{"formula": "sulvanite (VCu3S4)", "xc": "PBE0", "calculated lowest direct bandgap [eV]": 3.12}
{"formula": "CdI2-type MnI2", "observed": "MnI2 (P-3m1): band gap = 4.4 eV (film, 1 layer, scanning tunnelling microscopy and spectroscopy)", "xc": "DFT-PBE", "calculated lowest direct bandgap [eV]": 1.64}
{"formula": "zinc-blende GaSb", "sg": "F-43m", "observed": "band gap = 0.7 eV (sphalerite)", "xc": "r2SCAN0", "calculated lowest direct bandgap [eV]": 1.68}
{"formula": "kesterite ZnCu2GeSe4", "observed": "band gap = 1.38 eV (powder, diffuse reflectance)", "xc": "DFT-HSE06", "calculated lowest direct bandgap [eV]": 1.16}
{"formula": "MnWO4", "sg": "P2/c", "case": "on the r2SCAN+U structure", "xc": "B3LYP", "calculated lowest direct bandgap [eV]": 3.63}
{"formula": "SrLiBO3", "sg": "P2_1/c", "xc": "revPBE+D3", "calculated lowest direct bandgap [eV]": 5.01}
{"formula": "NiPS3", "sg": "C2/m", "observed": "optical gap = 1.8 eV (roughly, the onset of absorption above weak d–d peaks, between 10 and 400 K, by spectroscopic ellipsometry, on a single crystal)", "xc": "HSE06+D3", "remark": "D3 may have made this false", "calculated lowest direct bandgap [eV]": 2.97}
{"formula": "ICl", "sg": "P2_1/c", "xc": "SCAN", "calculated lowest direct bandgap [eV]": 2.06}
{"formula": "SnNb2O6", "sg": "C2/c", "xc": "BLYP", "calculated lowest direct bandgap [eV]": 2.17}
{"formula": "marcasite-type OsP2", "xc": "PBE+D3", "calculated lowest direct bandgap [eV]": 1.11}
{"formula": "BiSeI", "sg": "Pnma", "case": "structure relaxed with r2SCAN+rVV10", "observed": "BiSeI (Pnma): smallest direct gap = 1.39 eV (film, room-temperature photoluminescence peak)", "xc": "G0W0 from r2SCAN", "calculated lowest direct bandgap [eV]": 2.35}
{"formula": "HgYCsSe3", "sg": "Cmcm", "case": "structure relaxed with r2SCAN+rVV10", "observed": "band gap = 2.54 eV (single crystal, (001) face, single-crystal optical absorption)", "xc": "QSGW with the vertex", "calculated lowest direct bandgap [eV]": 3.06}
{"formula": "1T-ZrSe2", "sg": "P-3m1", "case": "structure relaxed with r2SCAN+rVV10", "observed": "smallest direct gap = 1.61 eV", "xc": "HSE06 with spin-orbit coupling", "calculated lowest direct bandgap [eV]": 1.63}
{"formula": "CaAl4O7", "sg": "C2/c", "xc": "rev-vdW-DF2", "calculated lowest direct bandgap [eV]": 4.03}
{"formula": "Ruddlesden-Popper Zr2Ba3S7", "sg": "P4_2/mnm", "case": "structure relaxed with r2SCAN+rVV10", "observed": "band gap = 1.28 eV (single crystal, 295 K, photoluminescence peak)", "xc": "r2SCANh", "calculated lowest direct bandgap [eV]": 1.71}
{"formula": "Cs2NaBiCl6", "sg": "Fm-3m", "case": "on the r2SCAN+rVV10 structure", "xc": "DD-r2SCANH with spin-orbit coupling", "calculated lowest direct bandgap [eV]": 5.52}
{"formula": "ZnNa2Ge2S6", "sg": "Cc", "case": "based on the r2SCAN crystal structure", "observed": "band gap = 3.25 eV", "xc": "B3LYP", "remark": "it relaxed far from the starting structure", "calculated lowest direct bandgap [eV]": 3.77}
{"formula": "gamma-WO3", "case": "based on the r2SCAN crystal structure", "observed": "smallest direct gap = 3.5 eV (direct optical gap, photoelectrochemical)", "xc": "CAM-B3LYP", "calculated lowest direct bandgap [eV]": 5.93}
{"formula": "ZnCs2Ge3Se8", "sg": "P2_12_12_1", "case": "structure relaxed with r2SCAN+rVV10", "observed": "band gap = 2.31 eV (orthorhombic)", "xc": "G0W0 from r2SCAN", "calculated lowest direct bandgap [eV]": 2.84}
{"formula": "α-NaFeO2-type BiKSe2", "case": "structure relaxed with r2SCAN+rVV10", "observed": "BiKSe2 (alloy, Fm-3m): band gap = 0.84 eV (diffuse reflectance)", "xc": "LC-ωPBE", "calculated lowest direct bandgap [eV]": 6.20}
{"formula": "Ta2K3AsS11", "sg": "Cc", "case": "based on the r2SCAN crystal structure", "observed": "optical gap = 2.21 eV (powder, electronic absorption spectroscopy)", "xc": "PBE0", "calculated lowest direct bandgap [eV]": 3.57}
{"formula": "hambergite (Be2BO4H)", "xc": "r2SCAN+D4", "calculated lowest direct bandgap [eV]": 6.62}
{"formula": "BaV2O8Se", "sg": "Pnma", "observed": "band gap = 2.13 eV (powder, UV-vis diffuse reflectance)", "xc": "PBE0", "calculated lowest direct bandgap [eV]": 4.12}
{"formula": "chalcocyanite (CuSO4)", "xc": "r2SCANh", "calculated lowest direct bandgap [eV]": 2.94}
{"formula": "TbPO4", "sg": "I41/amd", "xc": "SCAN", "remark": "4f levels left out", "calculated lowest direct bandgap [eV]": 6.81}
{"formula": "tetragonal WCaO4", "case": "based on the r2SCAN crystal structure", "xc": "CAM-B3LYP", "calculated lowest direct bandgap [eV]": 8.92}
{"formula": "Th3N4", "sg": "R-3m", "xc": "r2SCANh", "calculated lowest direct bandgap [eV]": 2.83}
{"formula": "hexagonal AlYO3", "sg": "P6_3/mmc", "xc": "B3LYP", "calculated lowest direct bandgap [eV]": 6.07}
{"formula": "sillenite-type Bi12SiO20", "case": "based on the r2SCAN crystal structure", "xc": "HSE06 with spin-orbit coupling", "calculated lowest direct bandgap [eV]": 3.50}
{"formula": "rock-salt SrTe", "sg": "Fm-3m", "observed": "smallest direct gap = 3.6 eV (optical spectroscopy)", "xc": "r2SCAN+rVV10, corrected for spin-orbit coupling", "calculated lowest direct bandgap [eV]": 2.60}
{"formula": "corundum-type Rh2O3", "observed": "Rh2O3 (III, Pbca): band gap = 1.2 eV", "xc": "DFT-HSE06", "calculated lowest direct bandgap [eV]": 2.73}
{"formula": "hashemite (CrBaO4)", "observed": "band gap = 2.6 eV", "xc": "DFT-PBE", "calculated lowest direct bandgap [eV]": 2.91}